vdW-DF-C09 run on Cs2NaZnF6 (space group Fm-3m), at 4 GPa finished: V/N = 14.8 A^3/atom
SevenNet-0 (machine-learned potential) run on Co2Ni3Ag (space group No. 123), +0.75% (001) biaxial strain finished: V/N = 12.2 A^3/atom
BEEF-vdW run on InGa2B2Bi5 (space group No. 160) finished: V/N = 30.5 A^3/atom
CAM-B3LYP run on RbScO2 (space group No. 194) finished: V/N = 14.7 A^3/atom [lab value: volume 14.63 Å³/atom (diffraction)]
DFT-r2SCAN run on chalcopyrite AgAlS2 (space group No. 122), -1.2% (110) biaxial strain finished: V/N = 20.9 A^3/atom [lab value: unstrained AgAlS2 (I-42d): volume 20.80 Å³/atom (diffraction)]
MACE-MPA-0 (machine-learned potential) run on Zr4In2BO (space group No. 164) finished: V/N = 18.4 A^3/atom
DFT (LDA) run on TaO (space group R-3m), at 16 GPa finished: V/N = 10.0 A^3/atom [lab value: TaO (Fm-3m) at ambient pressure: volume 10.50 Å³/atom (diffraction)]
DFT-PBEsol run on LiNbIrGa (space group No. 216) finished: V/N = 14.1 A^3/atom
DFT-PBEsol run on CsNdS2 (space group No. 194), -3% (0001) biaxial strain finished: V/N = 28.4 A^3/atom
DFT-PBEsol run on eta-AuSn4 (space group Ccce) finished: V/N = 24.9 A^3/atom [lab value: AuSn4 (Aea2): volume 24.84 Å³/atom (diffraction)]
DFT-PBEsol run on LaY4Cu (space group No. 123) finished: V/N = 27.9 A^3/atom
r2SCAN+D3(BJ) run on Pt3SSe2Te3 (space group No. 156) finished: V/N = 22.4 A^3/atom
DFT-r2SCAN run on HfZr2MoN4 (space group No. 47) finished: V/N = 11.5 A^3/atom
optPBE-vdW run on HfTiNb2Se8 (space group No. 12) finished: V/N = 23.7 A^3/atom
DFT-PBEsol run on Cd2Hg3Te5 (space group No. 160) finished: V/N = 34.4 A^3/atom
DFT-r2SCAN run on BaSrMgWO6 (space group No. 216), at p = 7.5 GPa finished: V/N = 12.3 A^3/atom
DFT-r2SCAN run on Pt3Ag2Cu (space group No. 164), uniaxial [11-20] strain of -2% finished: V/N = 15.1 A^3/atom
DFT-HSE06 run on RbNaLiP (space group No. 160) finished: V/N = 28.5 A^3/atom
mBEEF run on RbK2I3 (space group No. 164) finished: V/N = 47.6 A^3/atom
DFT-r2SCAN run on In3SbS2 (space group No. 69) finished: V/N = 24.6 A^3/atom
DFT-PBEsol run on MgCuP (space group P63mc) finished: V/N = 14.7 A^3/atom
DFT-PBEsol run on Pb7Si (space group P-43m) finished: V/N = 38.0 A^3/atom
BLYP+U run on Lu2PdAg (space group No. 123) finished: V/N = 22.6 A^3/atom
optB86b-vdW run on TiNiPd2 (space group No. 123), at p = 9 GPa finished: V/N = 13.1 A^3/atom